Calculated properties

[PBE] LaScAl2O6 (P4/mmm), at 5 GPa: electron effective mass = 0.79 electron masses
[GFN1-xTB (tight binding)] hexagonal BN, initial structure: P63/mmc: theoretical band gap = 3.35 eV; vs experiment: band gap = 6.1 eV (h-BN)
[r2SCAN] AgIn (P3m1), (0001) biaxial strain, ε = +2.4%: lattice constant a = 3.296 Å, lattice constant c = 18.27 Å, density = 8.603 g/cm³, mean distance to the nearest neighbour = 2.922 Å, shortest distance from In to its first shell of neighbours = 2.939 Å, longest distance from In to its first shell of neighbours = 3.296 Å
[LDA] BaPbZr2O6 (Pm): electron effective mass = 0.68 electron masses
[PET-OMat-S (machine-learned potential)] TiTaHfAl9 (Fmm2): bulk modulus = 114 GPa
[HSE06@PBE] NaAlO2 (R3m), under 4.5 GPa: theoretical smallest direct gap = 5.247 eV
[PBE] YTaAg3Ga3 (P-4m2), (110) biaxial strain, ε = +1% (remark: doubtful): density of states within about 0.2 eV of the Fermi level = 0.511 states/eV per atom
[AM05] Zr3CN2 (P-3m1), uniaxial strain ∥ [1-100]: +2.25%, transverse dimensions constant: density of states within about 0.2 eV of the Fermi level = 0.297 states/eV per atom
[WC] cubic KNbO3: volume = 12.7 Å³ per atom; vs experiment: KNbO3 (P4mm): volume = 12.98 Å³/atom (diffraction)
[PBEsol] t-ZrO2, ε_[001] = +0.5%, uniaxial: volume = 11.1 Å³ per atom; vs experiment: unstrained ZrO2 (P42/nmc): volume = 11.13 Å³/atom (diffraction)
[PBE] CeFeIrP2 (I-4m2): volume = 16.0 Å³ per atom
[MS2] ordered Hf0.5Zr0.5S2 (P4/nbm) (remark: doubtful): hole mass (harmonic mean over directions) = 0.359 m_e
[PBE] PtNi3Si4 (Pm): density of states within about 0.2 eV of the Fermi level = 0.278 states/eV per atom
[PBEsol] body-centered cubic Ag: volume = 16.8 Å³ per atom; vs experiment: Ag (Fm-3m): volume = 17.06 Å³/atom (diffraction)
[HSE06] Pb4SSeTe2 (Pmm2), (001) biaxial strain, ε = -1.6%: theoretical band gap = 0.79 eV
[HSE06@PBE] ordered Ge0.5Sn0.5O (P4mm): theoretical band gap = 1.40 eV
[PBE0@PBE] β-Sn3N4 (P63/m): theoretical smallest direct gap = 1.954 eV; vs experiment: Sn3N4 (γ, spinel, Fd-3m): band gap = 1.6 eV (direct, approximate)
[MACE-MPA-0 (machine-learned potential)] Sr2Pd2In (C2/c): formation energy = -0.67 eV per atom
[LAK] ordered Hf0.4Ti0.6O2 (C2/m): theoretical band gap = 2.01 eV
[PBE] NaCuH2Se2 (Pccm): electron effective mass = 0.24 electron masses
[PET-OMAD-S (machine-learned potential)] BiSe3 (P4/mmm): shear modulus (Hill average) = 18.14 GPa, Young's modulus (Hill average) = 50.07 GPa, elastic constant C11 = 128.0 GPa, elastic constant C12 = 35.87 GPa, elastic constant C13 = 36.99 GPa, elastic constant C33 = 151.9 GPa
[Stillinger-Weber (force field)] ordered Cd0.2Zn0.8S (R3m): shear modulus (Hill average) = 29.23 GPa, Young's modulus (Hill average) = 78.11 GPa, elastic constant C11 = 121.3 GPa, elastic constant C12 = 56.60 GPa, elastic constant C13 = 58.28 GPa, elastic constant C33 = 126.7 GPa
[non-SCC DFTB (tight binding)] high quartz (SiO2), ε_[1-100] = +0.75%, uniaxial: volume = 13.1 Å³ per atom; vs experiment: unstrained SiO2 (P6222): volume = 13.23 Å³/atom (diffraction)
[LDA] V2W2Se7Te (P3m1), lattice fixed to that of Ta2W2Se7Te: density of states within about 0.4 eV of the Fermi level = 0.391 states/eV per atom